## In2Cd5S8 [#119]
DFT (r2SCAN) results
hole mass (harmonic mean over directions): 0.537 m_e
highest zone-centre vibration of the computed cell: 320.3 cm⁻¹

## Ir6RuV [#123]
OFR2 results
density of states within about 0.2 eV of the Fermi level: 0.866 states/eV per atom

## NiCuCa2Ge2 [#115]
DFT (r2SCAN) results
volume: 19 Å³/atom

## MoN2 [#187]
PET-MAD-S 1.6 (machine-learned potential) results
mean lattice thermal conductivity at 300 K: 195.5 W/(m K)
lattice thermal conductivity across the c axis at 300 K: 191.1 W/(m K)
lattice thermal conductivity along the c axis at 300 K: 204.3 W/(m K)
mean lattice thermal conductivity at 300 K with a single isotope of each element: 265.3 W/(m K)

## Sr2ZnAsBi [Cmc21]
DFT (r2SCAN) results
mean electron effective mass: 0.54 m_e

## HfAg3KSe4 [#215]
PBEsol+SOC results
mean electron effective mass: 0.25 m_e

## MoTi2 [#12]
rSCAN results
density of states within about 0.2 eV of the Fermi level: 1.354 states/eV per atom
mean Fermi velocity: 2.781 10⁵ m/s

## NbSiC [#129]
HISS results
calculated band gap: 0.0 eV

## ordered Sn0.125Si0.875 [#121], -2% (001) biaxial strain
MACE-MPA-0 (machine-learned potential) results
volume: 22 Å³/atom

## In2CaO4 [#63], +1% (100) biaxial strain
BLYP results
calculated smallest direct gap: 1.264 eV
experimental value: unstrained In2CaO4 (orthorhombic, Pnma): band gap 3.88 eV (powder, diffuse reflectance)

## HgAcO6I [#149], +3% (0001) biaxial strain
DD-PBE0+SOC results
calculated smallest direct gap: 3.693 eV

## ZrBaS3 [#65]
TASK results
remark: doubtful
mean electron effective mass: 0.35 m_e

## InNi2Au [#119]
BEEF-vdW results
resistivity times mean free path, ρλ (in the basal plane): 12.88 10⁻¹⁶ Ω m²
resistivity times mean free path, ρλ (along c): 7.307 10⁻¹⁶ Ω m²

## BiZnI [#63], -1.6% uniaxial deformation along [001]
DFT (LDA) results
energy relative to the unstrained cell: 0.702 meV/atom
uniaxial stress, positive in tension: -0.505 GPa

## Cd2MgS2Te [#156]
AM05 results
volume: 27 Å³/atom

## Ga5PAs3Sb [#160], +1.5% uniaxial deformation along [11-20]
HISS results
calculated smallest direct gap: 0.818 eV
energy relative to the unstrained cell: 2.227 meV/atom
uniaxial stress, positive in tension: 1.996 GPa

## Al4SrS7 [#15]
DD-RSH-CAM results
calculated smallest direct gap: 4.766 eV

## HfNbN2 [P63/mmc]
PBEsol+SOC results
remark: doubtful: it includes the strain energy of another functional's geometry
formation energy: -1.5 eV/atom

## Cd5Zn [P-6m2], on the lattice of Mg5Zn
LAK results
calculated band gap: 0.0 eV

## BaAl2O4 [C2], -3.6% uniaxial strain along [001], other dimensions held
DFT-PBEsol results
mean distance to the nearest neighbour: 1.875 Å
longest distance from Ba to its first shell of neighbours: 3.571 Å

## eta-Mn3N2, -1.6% uniaxial deformation along [001]
PBEsol+DMFT results
calculated band gap: 0.0 eV

## La4PAsSb2 [#10], +0.5% uniaxial deformation along [001]
DFT (r2SCAN) results
volume: 32 Å³/atom

## Sc3Rb3TeSe5 [#8]
DFT (r2SCAN) results
calculated band gap: 1.6 eV

## Cs2Sr2BiAs [P4mm]
MS2 results
calculated band gap: 1.2 eV